First-principles data

1. Cu21W11Se4S40 (C2, no. 5): r2SCAN (remark: the magnetic order is undecided) highest magnetic moment on any atom 0.06 μ_B, saturation magnetisation μ_0M_s 0.01 T, magnitude of the spin polarization at the Fermi level 35 %
2. 1T-vanadium(IV) sulfide: r2SCAN+D4 volume per atom 17.7 Å³ per atom
3. Cd12Zn3InNTe15 (R3m, no. 160), (32-51) surface plane: r2SCAN surface energy per unit area 0.43 J/m2
4. Ag2ZnSiSe4 (I-4): the study of doping limits (r2SCAN, against HSE06's band edges) n-type pinning energy below the CBM 0.73 eV, p-type pinning level E_pin − E_VBM 0.24 eV, min(n-type doping limit below CBM, p-type doping limit above VBM) 0.24 eV
5. gallium monotelluride (R3m, no. 160): HSE06 computed direct gap Eg^dir 1.57 eV, computed electronic band gap Eg with SOC included 1.15 eV; vs experiment: GaTe (P63/mmc): smallest direct gap 1.45 eV (film, optical transmission); GaTe (monoclinic, C2/m): band gap 1.7 eV
6. Y2MnV2Si3O12 (I41/acd, no. 142): r2SCAN+U computed direct gap Eg^dir 1.30 eV
7. YMgTa2N5 (Cmcm, no. 63): HSE06 net magnetization 0.00 μB per atom
8. TmTiGe (P4/nmm, no. 129): r2SCAN enthalpy of formation -0.81 eV/atom